1. GaS, As dopant on a S site in a sheet, 1 in every 18 substituted: GGA-PBEsol largest on-site spin moment 0.168 μ_B
2. Na2CoRuO4 (C2/m), (010) surface, 4.5 Å film: GGA-PBE largest on-site spin moment 2.299 μ_B
3. CoNb2O6 (C2/m, no. 12): GGA-PBE largest on-site spin moment 2.711 μ_B
4. Na2FeO4 (Cmcm, no. 63): GGA-PBEsol largest on-site spin moment 1.216 μ_B
5. VCo2Sn (Fm-3m, no. 225): AM05 largest on-site spin moment 1.034 μ_B
6. Ti2CrN3 (P-3m1, no. 164): HSE largest on-site spin moment 2.713 μ_B
7. MnP2SnSe6, 2D sheet: GGA-PBE largest on-site spin moment 4.032 μ_B
8. Cd4Te3Se (P-43m, no. 215), neutral Cd self-interstitial, calculated in a cell of 32 atoms: vdW-DF-C09 largest on-site spin moment 0.000 μ_B
9. In5P4As (Cm), neutral In vacancy (site 3 of 5), 30-atom cell: DFT-LDA largest on-site spin moment 0.275 μ_B
10. corundum V2O3 (R-3c), (0001) surface, 7.1 Å film: GGA-PBEsol largest on-site spin moment 1.275 μ_B
11. Cr2V2O7 (C2/m, no. 12): GGA-PBE largest on-site spin moment 2.475 μ_B
12. EuAl4 (I4/mmm), (100) surface, 4.3 Å film: DFT-LDA largest on-site spin moment 6.814 μ_B
13. AgCrP2Se6 (C2): r²SCAN largest on-site spin moment 3.079 μ_B
14. K2PdCl4 (P4/mmm), Ba substituting for K, under +0.75% of biaxial strain in the (001) plane, 1 in 8: LAK largest on-site spin moment 0.182 μ_B
15. orthorhombic YNiO3: GGA-PBE largest on-site spin moment 0.776 μ_B; vs experiment: YNiO3 (phase not stated): ordered moment = 0.7 μB (for Ni, Ni4+ site, contracted octahedra, neutron diffraction)
16. TiVO4 (I-4m2), (100) surface, 3.8 Å film: r²SCAN largest on-site spin moment 0.685 μ_B
17. Sr2SbVO6 (Fm-3m, no. 225): r²SCAN largest on-site spin moment 1.847 μ_B
18. cubic K2CrF6 (Fm-3m, no. 225): LAK largest on-site spin moment 2.075 μ_B
19. Zn17GaSe3S6Te9 (Cm, no. 8): AM05 (remark: doubtful) largest on-site spin moment 0.062 μ_B
20. Cd2FeCoBr8, sheet: HSE largest on-site spin moment 3.647 μ_B
21. rock-salt YN (Fm-3m, no. 225), neutral vacancy on the Y sublattice, calculated in a cell of 32 atoms: DFT-LDA largest on-site spin moment 0.086 μ_B
22. GeHf3O8 (C2, no. 5), neutral vacancy on the Hf sublattice (site 1 of 2), calculated in a cell of 24 atoms: GGA-PBE largest on-site spin moment 0.370 μ_B
23. Na2SiO3 (Cmc21), neutral Na vacancy, 36-atom cell: GGA-PBEsol largest on-site spin moment 0.121 μ_B
24. SnSb2Te4, Ti dopant on a Sb site in a sheet, 1 in every 8 substituted: r²SCAN (remark: doubtful: the run may have ended in a false, metastable or unconverged electronic or spin state) largest on-site spin moment 0.947 μ_B
25. FeTa2O6 (P42/mnm), (100) surface, 9.6 Å film: HSE largest on-site spin moment 3.691 μ_B
26. KNdO2 (R-3m): GGA-PBE largest on-site spin moment 2.829 μ_B
27. Mn2VPO7 (Cm, no. 8): WC largest on-site spin moment 4.328 μ_B
28. Cs2CoNiCl6 (P-3m1): r²SCAN largest on-site spin moment 2.598 μ_B, alloy formation enthalpy from the P63/mmc parent compounds CsNiCl3 and CsCoCl3 -5.016 meV atom⁻¹
29. MnBiSbTe4, 2D sheet: GGA-PBEsol largest on-site spin moment 4.021 μ_B
30. SbFeO3 (R3c): GGA-PBEsol largest on-site spin moment 3.624 μ_B
31. VSn2S6 (C2/m, no. 12), 2D sheet, 2 ML: PBE+D3(BJ) largest on-site spin moment 1.006 μ_B
32. Li2CuW2O8 (P-1, no. 2): GGA-PBE largest on-site spin moment 0.606 μ_B; vs experiment: ordered moment = 0.65 μB (for Cu, at 1.5 K, by neutron diffraction, on a polycrystal)